We ran PBEsol+D3(BJ) on a sheet of In2TeSe (R3m) (3 layers) and found that its computed E_gap is 0.5 eV. When Ge3 Si1 Sn2 (No. 36) is calculated with PBE0 (remark: doubtful: the step to a band edge, which was taken from another method's bands, may not hold here), the computed E_gap is 0.0 eV. When Al5 Ga1 Sb6 (No. 6) is calculated with HSE06@PBE, the computed E_gap is 1.4 eV. We ran PBEsol0 on BaZrO3 (BZO) (No. 74) and found that its computed E_gap is 5.4 eV. Experiment gives BaZrO3 (perovskite, Pm-3m) a band gap of 5.0 eV (powder, optical spectroscopy). We ran GGA-PBEsol on the (101) face of Ba-122 (Ba-122) (t_film = 3.7 Å) and found that its computed E_gap is 0.0 eV. In the lab, bulk BaFe2As2 (phase not stated) shows a band gap of 0 eV (a metal, no gap). When In1 Sb3 Te6 (No. 8) is calculated with rev-vdW-DF2, the computed E_gap is 0.0 eV. When LaAlGe (lanthanum aluminum germanide) (No. 109) is calculated with revPBE, the computed E_gap is 0.0 eV. Measurements on LaAlGe (I41md) find a band gap of 0 eV (a metal, no gap). When SnO2 (stannic oxide) (No. 154) is calculated with LDA, the computed E_gap is 1.4 eV. In experiments on SnO2 (phase not stated), the band gap is 3.5 eV (before swift heavy ion irradiation). We ran r2SCAN+SOC on C2 Nb1 Ta1 (11-20) (No. 166) (t_film = 4.7 Å) and found that its computed E_gap is 0.0 eV. When diamond cubic Si (Fd-3m) is calculated with GGA-PBE, the computed E_gap is 0.6 eV. When it is measured, the band gap is 1.1 eV (crystalline). We ran rSCAN on InW (Pm-3m) and found that its computed E_gap is 0.0 eV. When 2H-aluminium phosphide is calculated with HSE06@PBE, the computed E_gap is 2.7 eV. In the lab, AlP (F-43m) shows a band gap of 2.45 eV (300 K). When ScInN2 (P2/m) is calculated with PBE0, the computed E_gap is 3.5 eV. When chalcopyrite ZnGeP2 (I-42d) is calculated with GGA-PBE, the computed E_gap is 1.1 eV. Measurements on it find a band gap of 2.0 eV (single crystal, absorption edge and electroreflectance). When a (110) thin film of Cs2PtBr6 (cesium hexabromoplatinate) (~8 Å thick, outermost Br replaced by F) is calculated with GGA-PBEsol, the computed E_gap is 1.7 eV. When Ge1 O7 Sc2 Si1 (No. 8) is calculated with GW (G0W0 from PBE), the computed E_gap is 7.1 eV.